Task: estimate the r2SCAN result for hexagonal diamond tin ((0001) in-plane biaxial strain of -0.5%).
Answer: mean atomic volume 35.1 Å3/atom
In the lab, unstrained Sn (I41/amd) shows a volume of 27.05 Å³/atom (diffraction).

Q: What does HSE06 give for tetragonal LaAu2Sn2 (I4/mmm) (keeping the LaAu2Ge2 lattice)?
A: The lowest ω_opt(Γ) (< 0 if imaginary) is -47.09 cm⁻¹.

Task: estimate the r2SCAN+rVV10 result for orthorhombic TaW3Rh2 (Cmmm) (remark: doubtful: it includes the strain energy of another functional's geometry).
Answer: enthalpy of formation -0.10 eV atom⁻¹

Task: estimate the rVV10 result for triclinic AsTeS2 (P1).
Answer: mean atomic volume 28.5 Å3/atom

Q: What does PBEsol give for tetragonal TaNb2W3 (P4/mmm)?
A: The electronic DOS in a window of about ±0.2 eV centered on the Fermi energy is 0.670 states/eV per atom.

Q: What does r2SCAN give for rhombohedral SrAl2SnO6 (R-3)?
A: The conduction-band effective mass is 0.44 m0.

Task: estimate the HSE06 result for BaCo2Ge2 (I4/mmm).
Answer: mean atomic volume 19.3 Å3/atom

Task: estimate the LDA result for hexagonal KClF2 (P6_3/mmc).
Answer: conduction-band effective mass 1.25 m0

Task: estimate the r2SCAN result for Ga4Bi3Sb (P-43m).
Answer: ρ_calc 6.837 g cm⁻³, average nearest-neighbor distance ⟨dNN⟩ 2.705 angstrom, lattice parameter along the a axis 6.296 angstrom, mean nearest-neighbour (NN) distance of antimony for a coordination number of 4 2.684 angstrom and mean nearest-neighbour (NN) distance of bismuth for a coordination number of 4 2.741 angstrom

Task: estimate the HSE06+BSE result for double perovskite Ba2MgMoO6.
Answer: binding energy of the first direct exciton 1.119 eV and lowest dipole-allowed exciton energy 3.063 eV

Task: estimate the PBEsol result for tetragonal TaCu (P4/mmm).
Answer: resistivity ρ at 300 K 13.5 μΩ·cm

Q: What does HSE06 give for 2H-SiC (P63mc) (+2.25% shear strain between [11-20] and [1-100])?
A: The calculated band gap is 3.06 eV.
Experimentally, unstrained SiC (2H, P63mc) has a band gap of 3.3 eV (298 K, indirect, approximate).

Task: estimate the PBEsol result for cubic La3CoSn (Pm-3m) ((111) in-plane biaxial strain of -1.6%).
Answer: mean atomic volume 27.7 Å3/atom

Task: estimate the PBEsol+DMFT result for tetragonal WRuAl2 (I4/mmm) (keeping the WRuNi2 lattice).
Answer: largest local d moment surviving at long times in the paramagnet 0.079 μB, instantaneous d-shell moment (maximum over sites) 1.461 μB and quasiparticle mass enhancement 1/Z 1.065

Q: What does r2SCAN give for Pb4STe3 (R3m)?
A: The enthalpy of formation is -0.36 eV atom⁻¹.

Task: estimate the HSE06 result for tetragonal Mg2YIr2 (I4/mmm).
Answer: lowest ω_opt(Γ) (< 0 if imaginary) 68.72 cm⁻¹

Q: What does PBEsol give for fcc gold ([111] axis strained uniaxially by +1.5%)?
A: The ρλ figure of merit for basal-plane transport is 8.293 10⁻¹⁶ Ω m², the ρλ along the c-axis is 8.482 10⁻¹⁶ Ω m² and the tension-positive uniaxial stress is 1.151 GPa.

Q: What does LC-ωPBE give for monoclinic MgVO2 (C2/m) ([100] axis strained uniaxially by +1%)?
A: The calculated band gap is 8.57 eV.

Q: What does MACE-MPA-0 (machine-learned potential) give for orthorhombic Sb2SiO5 (Cmc2_1)?
A: The mean atomic volume is 14.2 Å3/atom.

Task: estimate the PBEsol result for rhombohedral Ba2PCl (R-3m).
Answer: mean atomic volume 33.9 Å3/atom
Measurements on it find a volume of 35.15 Å³/atom (diffraction).

Q: What does PET-OMat-S (machine-learned potential) give for cubic NbCo2Zn (Fm-3m) ((001) in-plane biaxial strain of +2.4%)?
A: The mean atomic volume is 13.2 Å3/atom.

Task: estimate the r2SCAN result for L21 MnCo2Ti (remark: doubtful).
Answer: electronic DOS in a window of about ±0.2 eV centered on the Fermi energy 0.349 states/eV per atom, average vF 4.155 10⁵ m/s, spin polarisation in the vicinity of the Fermi level 79.11 % and maximum spin magnetic moment on a single atom 3.406 μB

Q: What does HSE06 give for tetragonal cadmium thiogallate (I-4) (keeping the CoGa2S4 lattice)?
A: The calculated direct band gap is 3.442 eV.
Experiment gives unstrained CdGa2S4 (thiogallate, I-4) a smallest direct gap of 3.25 eV (300 K, forbidden transition, optical).

Task: estimate the r2SCAN result for monoclinic Ca3Sn2PbTe6 (C2/m).
Answer: enthalpy of formation -1.13 eV atom⁻¹

Task: estimate the MACE-MPA-0 (machine-learned potential) result for Hf3TaN (Pm-3m).
Answer: enthalpy of formation -0.71 eV atom⁻¹

Q: What does SevenNet-0 (machine-learned potential) give for orthorhombic ordered CaPd2Si0.5Ge0.5Bi (Amm2)?
A: The lowest ω_opt(Γ) (< 0 if imaginary) is 10.65 cm⁻¹.

Task: estimate the HSE06 result for trigonal ordered Mg0.5Hg0.5S (P3m1).
Answer: lowest ω_opt(Γ) (< 0 if imaginary) 25.84 cm⁻¹

Q: What does r2SCAN give for rhombohedral PbB2SnO6 (R-3) ([0001] axis strained uniaxially by +1%)?
A: The average transverse strain is -0.249 %.

Q: What does rev-vdW-DF2 give for tetragonal Sc3RuAg2 (P4/mmm) ([001] axis strained uniaxially by +1%)?
A: The electronic DOS in a window of about ±0.2 eV centered on the Fermi energy is 0.725 states/eV per atom, the total energy per atom referenced to zero strain is 0.464 meV/atom and the tension-positive uniaxial stress is 0.739 GPa.

Task: estimate the PBEsol+D3(BJ) result for tetragonal ordered KLiSe0.5Te0.5 (P4mm).
Answer: mean atomic volume 24.7 Å3/atom

Task: estimate the r2SCAN-L result for cubic HfIrCoAl (F-43m).
Answer: calculated band gap 0.00 eV

Q: What does HSE06 give for monoclinic Sr2Zr3O8 (C2/m)?
A: The mean atomic volume is 15.3 Å3/atom.